{"compound": "hexagonal TaWCo6", "space_group": "P-6m2", "system": "uniaxial strain ε = +2.4% along [11-20]", "method": "GGA-PBEsol", "mean atomic volume [Å^3/atom]": 11.5}
{"compound": "monoclinic In4Sb3I3", "space_group": "P2/m", "system": "biaxially strained by -1.5% in the (001) plane", "method": "GGA-PBEsol", "longest I–neighbour distance in the first coordination sphere [Å]": 3.210, "(001) out-of-plane strain [%]": 0.887}
{"compound": "orthorhombic SbNbO4", "space_group": "Cmmm", "system": "pressure: 4 GPa", "method": "LDA", "lowest optical-branch frequency at the BZ center (negative for an imaginary mode) [cm⁻¹]": -192.3}
{"compound": "Hg2PBr", "space_group": "R3m", "system": "+1.5% biaxial strain in the (0001) plane", "method": "LDA", "mean density of states in a window of roughly ±0.2 eV centred on EF [states/eV per atom]": 0.106, "E_strain [meV/atom]": 4.277, "half-trace of the in-plane stress tensor (compression negative) [GPa]": 1.639}
{"compound": "tetragonal Na2MnGeO5", "space_group": "P4/nmm", "method": "PBE+U", "magnetic moment per atom [μ_B/atom]": 0.00}
{"compound": "cubic thorium dodecaboride", "space_group": "Fm-3m", "system": "biaxially strained by +1.2% in the (111) plane", "method": "GGA-PBEsol", "mean atomic volume [Å^3/atom]": 8.5}
{"compound": "orthorhombic PTaF8", "space_group": "Cmmm", "system": "pressure: 1.5 GPa", "method": "LDA", "remark": "doubtful", "harmonic average of the effective mass of holes over crystal directions [m_0]": 1.626}
{"compound": "orthorhombic TaOSe", "space_group": "Cmmm", "method": "GGA-PBE", "formation enthalpy [eV/atom]": -1.47}
{"compound": "orthorhombic ruthenium diboride", "system": "uniaxial strain ε = +2% along [001]", "measured": "unstrained RuB2 (Pmmn): volume 8.97 Å³/atom (diffraction)", "method": "r²SCAN", "mean atomic volume [Å^3/atom]": 9.1}
{"compound": "SnSSe", "space_group": "P-3m1", "system": "+1.5% biaxial strain in the (0001) plane, other dimensions held", "method": "PBE+D3(BJ)", "lowest optical-branch frequency at the BZ center (negative for an imaginary mode) [cm⁻¹]": 26.73}
{"compound": "orthorhombic LiTaS3", "space_group": "Amm2", "method": "PW91", "remark": "doubtful: it includes the strain energy of another functional's geometry", "formation enthalpy [eV/atom]": -0.84}
{"compound": "Pb3SnTi2O9", "space_group": "Cmm2", "method": "PBE+U", "calculated band gap [eV]": 2.12}
{"compound": "orthorhombic CsSnBr2I", "space_group": "Amm2", "system": "uniaxial strain ε = +2% along [001]", "method": "GGA-PBEsol", "E_strain [meV/atom]": 1.079, "uniaxial stress (+ tensile, − compressive) [GPa]": 0.430}
{"compound": "trigonal W3MoS4Te4", "space_group": "P3m1", "system": "(0001) plane strained biaxially by +2%, remaining dimensions unchanged", "method": "GGA-PBE", "calculated band gap [eV]": 0.00}
{"compound": "19H-silicon carbide", "measured": "SiC (F-43m): formation enthalpy -73.1 kJ/mol (give or take 0.033, at 298 K)", "method": "r²SCAN", "remark": "doubtful: it includes the strain energy of another functional's geometry", "formation enthalpy [eV/atom]": -0.36}
{"compound": "ZrMoS4", "space_group": "Cm", "system": "on the lattice of TiMoS4", "method": "r2SCAN+D3(BJ)", "calculated band gap [eV]": 0.00}
{"compound": "Zn2SnGeN4", "space_group": "Pc", "system": "at 7.5 GPa", "method": "GGA-PBE", "longest Ge–neighbour distance in the first coordination sphere [Å]": 1.873, "volume strain εV [%]": -4.522}
{"compound": "tetragonal Pb2CGe", "space_group": "P-4m2", "method": "optB88-vdW", "mean density of states in a window of roughly ±0.2 eV centred on EF [states/eV per atom]": 0.357, "mean Fermi velocity ⟨vF⟩ [10⁵ m/s]": 4.072}
{"compound": "triclinic Na4CuPdF8", "space_group": "P-1", "system": "(100) plane strained biaxially by +1.6%, remaining dimensions unchanged", "method": "vdW-DF-cx", "highest spin moment of any atom [Bohr magnetons]": 0.674}
{"compound": "tetragonal DyBi2O4Br", "space_group": "P4/mmm", "system": "using the DyBi2O4Cl cell parameters", "method": "rSCAN", "highest spin moment of any atom [Bohr magnetons]": 4.851}
{"compound": "hexagonal WMo3Se4Te4", "space_group": "P-6m2", "method": "rev-vdW-DF2", "lattice constant a [Å]": 3.419, "cell length c [Å]": 27.08, "D_calc [g cm⁻³]": 7.864, "mean distance to the closest neighbouring atom [Å]": 2.627, "shortest bond length from Se to its first coordination sphere [Å]": 2.556, "longest Se–neighbour distance in the first coordination sphere [Å]": 2.565}
{"compound": "HfNi6Ge3Si3", "space_group": "P-6m2", "method": "LDA", "remark": "doubtful: it includes the strain energy of another functional's geometry", "formation enthalpy [eV/atom]": -0.51}
{"compound": "monoclinic HfTiV2N4", "space_group": "P2/m", "system": "biaxially strained by +2% in the (001) plane", "method": "GFN1-xTB (tight binding)", "remark": "doubtful: it relaxed to a cell whose proportions differ from the given one's by over 8%", "mean atomic volume [Å^3/atom]": 8.8}
{"compound": "tetragonal SrMgS2", "space_group": "P4/mmm", "system": "using the SrMgSe2 cell parameters", "method": "r²SCAN", "mean distance to the closest neighbouring atom [Å]": 2.975, "⟨dNN⟩ (S site, 6-fold coordination) [Å]": 2.977}